Formula; Space group; Case; experimental value; Theory; Remark; Result
Ge₄PtSTe₄; Cm, no. 8; -; -; GGA-PBE; doubtful: it includes the strain energy of another functional's geometry; E_form -0.1 eV per atom
wurtzite gallium(III) nitride; P6₃mc, no. 186; -; electronic permittivity 5.35, refractive index 2.3 (wurtzite, infrared); GGA-PBEsol; -; "lowest optical phonon frequency at Γ (imaginary shown as negative) 136.6 cm^-1; ⟨ε∞⟩ 5.906; directionally averaged long-wavelength refractive index 2.430"
BaGaGeH; P3m1, no. 156; biaxial ε∥ = +4.5%, (11-20) plane; unstrained BaGaGeH (P3m1): a = 4.334, c = 5.189 Å (diffraction); GGA-PBE; -; "lattice constant a 4.505 Å; lattice constant c 5.465 Å; ρ 5.011 g/cm3; lattice strain perpendicular to the (11-20) planes -1.695 %"
ordered PbSe₀.₅Te₀.₅; P3m1, no. 156; -; PbSe0.5Te0.5 (alloy, Fm-3m): band gap 0.3 eV (300 K, optical gap); r2SCAN meta-GGA; -; calculated VBM–CBM gap 1.3 eV
ordered CdTe₀.₇₅Se₀.₂₅; P-43m, no. 215; -; -; GGA-PBEsol; -; me* 0.05 mₑ
Ga2SeS; P-6m2; -; -; HSE06@PBE; -; calculated VBM–CBM gap 1.9 eV
NiSiN2; P3m1; -; -; DFT-LDA; doubtful: it includes the strain energy of another functional's geometry; E_form -0.6 eV per atom
Fe₄HfSc; F-43m, no. 216; -; -; GGA-PBEsol; -; "lattice constant a 6.857 Å; ρ 9.206 g/cm3; mean nearest-neighbour (NN) spacing 2.563 Å; smallest first-neighbour distance of scandium 2.843 Å; longest Sc–neighbour distance in the first coordination sphere 2.969 Å"